First-principles data

Crystal	Symmetry	System	Method	Remark	Result	experimental value
(100)-oriented IrRb<sub>4</sub>O<sub>4</sub> surface	I4/m	film 16.3 angstroms in thickness	DFT-HSE06	not the ground state	net magnetization 0.33 μB per atom	-
Al<sub>2</sub>PtRhFe<sub>2</sub>Ti<sub>2</sub>	P-4m2	Sn incorporated on the Al sublattice (Sn<sub>Al</sub>), 1 in every 8 substituted	DFT-PBEsol	-	unit-cell edge length a 4.208 angstrom; c-axis length 6.042 angstrom; doped-site bond distance d<sub>avg</sub>, averaged over the 8 nearest neighbours 2.653 angstrom; volume change per atom 1.792 %	-
(10-10)-oriented RhIr<sub>2</sub>Mg<sub>6</sub> surface	P-3m1	film 7.8 angstroms in thickness	DFT-PBEsol	-	surface formation energy 1.58 J/m^2	-
Zn<sub>2</sub>SiO<sub>4</sub>	I-42d	C incorporated on the O sublattice (C<sub>O</sub>), 1 in every 16 substituted	r2SCAN+D4	-	substitutional energy 7.72 eV	-
Au2Cu13	P-1	-	DFT-HSE06	-	electronic density of states near the Fermi level (within about 0.4 eV) 0.211 states/eV per atom	-
UNa<sub>2</sub>O<sub>4</sub>	Pbam	-	r2SCAN+D3(BJ)	-	average volume per atom 13.5 Å^3/atom	UNa2O4 (Pccn): volume 14.49 Å³/atom (diffraction)
(10-10)-oriented SnRh<sub>2</sub>Y surface	P6<sub>3</sub>/mmc	film 7.7 angstroms in thickness	DFT-r2SCAN	-	surface formation energy 1.71 J/m^2	-
(100)-oriented Ag<sub>8</sub>P surface	I4/mmm	film 8.6 angstroms in thickness	DFT-r2SCAN	-	mean nearest-neighbour (NN) spacing 2.739 angstrom; film thickness (nucleus to nucleus) 7.052 angstrom; min. internuclear distance 2.568 angstrom	-
(010)-oriented Pd<sub>3</sub>Te<sub>2</sub> surface	Ibam	film 16.4 angstroms in thickness	DFT-PBEsol	-	surface formation energy 0.47 J/m^2	-
Hf<sub>2</sub>PSe<sub>2</sub>	R-3m	two-dimensional structure, 2-layer	optB86b-vdW	doubtful	E<sub>vac</sub> − E<sub>F</sub> 5.25 eV	-
GaI<sub>2</sub>	C2	-	DFT-HSE06	-	unit-cell edge length a 11.11 angstrom; lattice parameter b 8.725 angstrom; c-axis length 7.287 angstrom	-
Hf<sub>4</sub>S<sub>3</sub>Se<sub>3</sub>Te<sub>2</sub>	P1	neutral Te-on-Se antisite (Te<sub>Se</sub>) (site 2 of 3), 24-atom cell, μ<sub>i</sub> = μ<sub>i</sub>(pure element)	r2SCAN+D3(BJ)	-	formation enthalpy 0.96 eV	-
NiSn<sub>2</sub>F<sub>6</sub>	-	two-dimensional structure	DFT-PBEsol	doubtful	theoretical widest DOS gap near the Fermi level E<sub>F</sub> 1.939 eV	-
ordered Sn<sub>0.125</sub>Ge<sub>0.75</sub>Si<sub>0.125</sub>	I-4	Pb incorporated on the Ge sublattice (Pb<sub>Ge</sub>) (site 2 of 3), 1 in every 24 substituted	DFT-HSE06	-	substitutional energy 0.90 eV	-
RhPdSe<sub>3</sub>	R-3	neutral Rh vacancy (V<sub>Rh</sub>), 30 atoms per supercell	r2SCAN+D3(BJ)-ATM	-	electronic density of states near the Fermi level (within about 0.4 eV) 0.484 states/eV per atom	-
akimotoite (MgSiO3)	R-3	Co substituting for Mg, 1 in 8	B1WC	-	theoretical widest DOS gap near the Fermi level E<sub>F</sub> 3.854 eV; theoretical energy gap between occupied and unoccupied states 3.854 eV; total magnetic moment per cell 3 μ_B; largest on-site spin moment 2.661 μ_B	undoped MgSiO3 (enstatite, Pbca): band gap 8.8 eV (300 K, normal-incidence specular reflectance)